Computed values

Ra₃BaO₄ (Cmmm) (in the Ra₃SrO₄ lattice) was studied in DFT-r2SCAN, where its average nearest-neighbor distance equals 2.781 Å and its average distance from the Ba site to its 6 nearest neighbors equals 2.768 Å. K2Na2OSe (P4mm) (-1.6% biaxial strain in the (100) plane) was studied in DFT-HSE06, where its calculated smallest direct gap equals 2.899 eV. KZn₂BO₃Cl₂ (R32) was studied in DFT-PBEsol, where its static ε_r equals 5. Within vdW-DF3-opt2, zinc-blende GaSb (F-43m) is found to have a volume per atom of 29 Å^3/atom. Within QSGW, BeS (P4₂/mnm) is found to have a calculated electronic band gap of 5.2 eV. When BeS (F-43m) is measured, the band gap is 5.5 eV. Within DFT-r2SCAN, InGaPSb (R3m) (uniaxial strain ∥ [0001]: +1.2%) is found to have an average transverse strain of -0.254 %. Within DFT-PBEsol, LaCuNiP₂ (I4̄m2) is found to have a lowest ω_opt(Γ) (< 0 if imaginary) of 90.42 cm-1. Within r2SCAN+rVV10, BaBi₂S₄ (R3̄m) is found to have a volume per atom of 28 Å^3/atom. Within DFT-HSE06, TiNb₅ (Cmmm) (pressure: 2.5 GPa) is found to have a DOS near E_F (about ±0.2 eV) of 1.090 states/eV per atom. Ga₃PAsN (Imm2) was studied in DFT-HSE06, where its calculated electronic band gap equals 0.6 eV. Within DFT (LDA), Heusler TiCo₂Al (Fm3̄m) (uniaxial strain ∥ [110]: +1%) is found to have a magnetic moment per atom of 0.2 μB/atom. Measurements on unstrained TiCo2Al (Fm-3m) find a saturation moment per atom of 0.1875 μB (5 K, SQUID magnetometry). Within evGW0@r2SCAN, ordered In₀.₂₅Al₀.₇₅As (I4̄2m) is found to have a calculated electronic band gap of 2.2 eV. Within DFT-r2SCAN, Mo₃Cu₂ (I4/mmm) is found to have a lowest ω_opt(Γ) (< 0 if imaginary) of 124.3 cm-1. Within rev-vdW-DF2, HfSnSe₂Te₂ (P3̄m1) (under uniaxial strain of -3.6% in the [0001] direction, other dimensions fixed) is found to have a lowest ω_opt(Γ) (< 0 if imaginary) of 24.26 cm-1. Au₃CoNi₂O₆ (C2/m) was studied in r2SCAN+rVV10 (remark: not the ground state), where its magnetic moment per atom equals 0.2 μB/atom. Pt₃Pd₅ (R3̄m) (in the Pt₃Ag₅ lattice) was studied in HISS (remark: doubtful), where its DOS near E_F (about ±0.2 eV) equals 1.286 states/eV per atom.